Q: What does DFT (PBE) give for NbTaSrLi₂O₇ in Cmcm?
A: The mean atomic volume is 12.2 Å³/atom.

Q: What does MEAM (force field) give for CuCo in P-6m2 (-0.8% biaxial strain in the (10-10) plane)?
A: The mean atomic volume is 11.5 Å³/atom.

Task: estimate the PET-MAD-S 1.6+D3(BJ) (machine-learned potential) result for BaSrTi2O6 in P4mm (+1.6% biaxial strain in the (001) plane).
Answer: mean atomic volume 12.5 Å³/atom

Q: What does GFN1-xTB (tight binding) give for GeSi3 in Pm (-3% biaxial strain in the (001) plane)?
A: The mean atomic volume is 21.6 Å³/atom.

Q: What does rev-vdW-DF2 give for romarchite (SnO)?
A: The mean atomic volume is 17.9 Å³/atom.
In the lab, it shows a volume of 17.48 Å³/atom (diffraction).

Q: What does DFT (PBEsol) give for wurtzite GaP in P6₃mc (+4.5% biaxial strain in the (11-20) plane)?
A: The mean atomic volume is 21.5 Å³/atom.
In the lab, unstrained GaP (F-43m) shows a volume of 20.24 Å³/atom (diffraction).

Task: estimate the MACE-MPA-0 (machine-learned potential) result for tetragonal rutile SnO₂ (-1.5% uniaxial strain along [001]).
Answer: mean atomic volume 12.5 Å³/atom
As measured, unstrained SnO2 (P42/mnm) has a volume of 11.92 Å³/atom (diffraction).

Task: estimate the DFT-LDA result for Al₂GaIn₄Sb₇ in R3m.
Answer: mean atomic volume 31.7 Å³/atom